W-Pb compound W3Pb (Pm-3n) by WC => DOS within ~0.4 eV of EF 0.589 states/eV per atom
L12 TaCo3 by PBEsol => volume 11.5 Å^3/atom [experiment: volume = 12.36 Å³/atom (diffraction)]
zinc-blende GeC by GFN1-xTB (tight binding) => volume 12.4 Å^3/atom
La-Mg-Ag-Pb compound La4MgAgPb2 (P4/nmm), 2 + 2 superlattice by HSE06 => calculated band gap Eg 0.00 eV